Computed values

| Crystal | Symmetry | Case | Functional | Remark | Result | measured |
|---|---|---|---|---|---|---|
| BaSr₂CaSe₃S | Pm | - | SG4 | doubtful | effective mass of electrons 0.40 mₑ | - |
| TaCu | Pnma | - | DFT (r2SCAN) | - | E_f 0.2 eV per atom | - |
| Hf₂ZrN | Immm | - | DFT (LDA) | - | volume 17 Å³ per atom | - |
| BaSrBi₁₀ | C2/m | [010], [100] shear strain component = +6.75% | DFT-PBEsol | doubtful | strain energy Es 5.793 meV atom⁻¹ | - |
| MgSb2O6 | C2/m | - | hybrid DFT (HSE06) | - | E_f -1.6 eV per atom | MgSb2O6 (P42/mnm): formation enthalpy -1733 kJ/mol (at 298 K, from the Gibbs energy and entropy) |
| MnPt₈ | I4/mmm | - | hybrid DFT (HSE06) | doubtful | volume 15 Å³ per atom | - |
| PtN₂O₂ | R3̄m | pressurized to 3 GPa | SOGGA11-X | - | calculated band gap Eg 5.7 eV | - |
| Pt2CdAl | P4/mmm | - | DFT-PBEsol | - | volume 15 Å³ per atom | - |
| GeO2 | C2/c | - | DFT (r2SCAN) | - | average nearest-neighbor distance around Ge (CN = 4) 1.740 angstrom | - |
| ZrTa₂C₂ | Immm | - | HISS | - | volume 14 Å³ per atom | - |
| Ag2CdGeSeTe3 | Cm | -1% uniaxial strain along [100] | MACE-MPA-0 (machine-learned potential) | - | minimum optical phonon frequency ω_min at the Γ point (imaginary modes negative) 31.45 cm⁻¹ | - |
| Li₄SrAs₂ | R3̄m | lattice parameters set to Li₄SrP₂ values | DFT-PBEsol | - | calculated smallest direct gap 1.491 eV | - |
| Ba₂Bi₂O₂Te₃ | C2/m | - | MACE-MPA-0 (machine-learned potential) | - | bulk elastic modulus 28 GPa | - |
| InPbCrF₆ | P3 | - | rVV10 | - | minimum optical phonon frequency ω_min at the Γ point (imaginary modes negative) 68.15 cm⁻¹ | - |
| KSrRhH₆ | F4̄3m | +3% biaxial strain parallel to (110), zero out-of-plane strain | r²SCAN+D3(BJ)-ATM | - | strain energy Es 5.918 meV atom⁻¹; mean in-plane normal stress in the tension-positive convention 2.345 GPa | - |
| In₂AlBSb₄ | P4̄2m | - | hybrid DFT (HSE06) | doubtful: it includes the strain energy of another functional's geometry | E_f 0.0 eV per atom | - |
| LaYBi₂ | R3̄m | -0.5% isotropic strain within the (101̄0) plane | DFT (r2SCAN) | - | lattice parameter c 22.34 angstrom; crystal density 7.881 g/cc; average nearest-neighbor distance 3.211 angstrom; minimum first-shell distance around La 3.293 angstrom; d_max from La to its first coordination shell 3.299 angstrom; out-of-plane strain ε⊥ for the (101̄0) orientation 0.406 % | - |
| NbAuB | P6̄2m | lattice parameters set to NbNiB values | DFT (LDA) | - | electronic DOS in a window of about ±0.2 eV centered on the Fermi energy 0.480 states/eV per atom | - |
| Nb₄W | I4/m | - | hybrid DFT (HSE06) | - | volume 17 Å³ per atom | - |
| Zn2Ga3AlO8 | R-3m | - | MGGAC | doubtful | hole effective mass (harmonic mean over directions) 1.813 mₑ | - |
| Ti2Bi5Se12 | C2/m | - | MACE-MPA-0 (machine-learned potential) | without LO-TO splitting | highest optical phonon frequency at Γ 232 cm⁻¹ | - |
| GaBNAs | P6̄m2 | pressurized to 1.5 GPa | r²SCAN+D3(BJ) | without LO-TO splitting | highest optical phonon frequency at Γ 949 cm⁻¹ | - |
| Sb₃GaPAs₃ | R3m | lattice parameters set to In₃GaPAs₃ values | DFT-PBEsol | - | average nearest-neighbor distance 2.670 angstrom; ⟨d⟩ from the Sb site to its 4 NNs 2.741 angstrom | - |
| LaZnSbN | R3m | on the lattice of LaZnAsN | SOGGA | - | electronic DOS in a window of about ±0.2 eV centered on the Fermi energy 0.678 states/eV per atom; average electron speed at the Fermi level 3.295 10⁵ m/s | - |